We ran PBEsol on the Pd-Al compound Pd8Al (I4/mmm, no. 139) and found that its lowest optical phonon at the zone centre (negative if imaginary) is 111.9 cm⁻¹.
When CdSiN2 (I-42d, no. 122) is calculated with PBEsol, the lowest optical phonon at the zone centre (negative if imaginary) is 124.5 cm⁻¹, the mean lattice thermal conductivity at 300 K is 25.21 W/(m K), the lattice thermal conductivity across the c axis at 300 K is 26.06 W/(m K), the lattice thermal conductivity along the c axis at 300 K is 23.51 W/(m K) and the mean lattice thermal conductivity at 300 K with a single isotope of each element is 26.79 W/(m K).
When Ti2SiGeO8 (I-4m2) is calculated with r2SCAN+D3(BJ)-ATM, the lowest optical phonon at the zone centre (negative if imaginary) is 130.3 cm⁻¹, the mean electronic relative permittivity is 5.425, the long-wavelength refractive index (mean over directions) is 2.329 and the birefringence (extraordinary less ordinary index) is -0.013.
We ran PBEsol on the Cu-Sn compound Cu3Sn (I4/mmm, no. 139) and found that its lowest optical phonon at the zone centre (negative if imaginary) is 104.9 cm⁻¹, its resistivity from phonons at 300 K (in the basal plane) is 5.341 μΩ cm, its resistivity from phonons at 300 K (along c) is 6.229 μΩ cm, its electron-phonon coupling constant λ is 0.260 and its electrons' mean free path at 300 K is 17.66 nm. When Cu3Sn (Cmcm) is measured, the resistivity is 8.93 μΩ cm (polycrystal, 295 K, van der Pauw). When Cu3Sn (ε, orthorhombic, Cmcm) is measured, the resistivity is 8.8 μΩ cm.
When indium gallium antimonide (InGa5Sb6) (P3m1, no. 156) is calculated with MACE-MPA-0+D3(BJ) (machine-learned potential), the lowest optical phonon at the zone centre (negative if imaginary) is 25.46 cm⁻¹.
When Cs2SICl3Br2 (Fmm2, no. 42) is calculated with PBEsol, the lowest optical phonon at the zone centre (negative if imaginary) is 25.72 cm⁻¹, the mean electronic relative permittivity is 4.547 and the long-wavelength refractive index (mean over directions) is 2.132.
We ran PBEsol on indium aluminum antimonide (InAlSb2) (P3m1, no. 156) (-1.5% biaxial strain in the (0001) plane) and found that its lowest optical phonon at the zone centre (negative if imaginary) is 34.29 cm⁻¹, its mean lattice thermal conductivity at 300 K is 10.55 W/(m K), its lattice thermal conductivity across the c axis at 300 K is 11.17 W/(m K), its lattice thermal conductivity along the c axis at 300 K is 9.325 W/(m K) and its mean lattice thermal conductivity at 300 K with a single isotope of each element is 10.62 W/(m K).
When AlPGeS (P3m1, no. 156) (on the lattice of AlPSiS) is calculated with LDA, the lowest optical phonon at the zone centre (negative if imaginary) is 76.45 cm⁻¹.
We ran PET-MAD-S 1.6 (machine-learned potential) on Cd3ZnSe3Te (Pm) (-2.4% biaxial strain in the (010) plane) and found that its lowest optical phonon at the zone centre (negative if imaginary) is 34.03 cm⁻¹.
When Ga4P2BiSb (P-4m2, no. 115) is calculated with PET-OMAD-S (machine-learned potential), the lowest optical phonon at the zone centre (negative if imaginary) is 41.13 cm⁻¹.
We ran r2SCAN on delafossite copper indium oxide (-1.5% uniaxial strain along [11-20]) and found that its lowest optical phonon at the zone centre (negative if imaginary) is 127.2 cm⁻¹.
When K2HgPbO4 (P2/m) is calculated with HISS+SOC, the lowest optical phonon at the zone centre (negative if imaginary) is 45.00 cm⁻¹.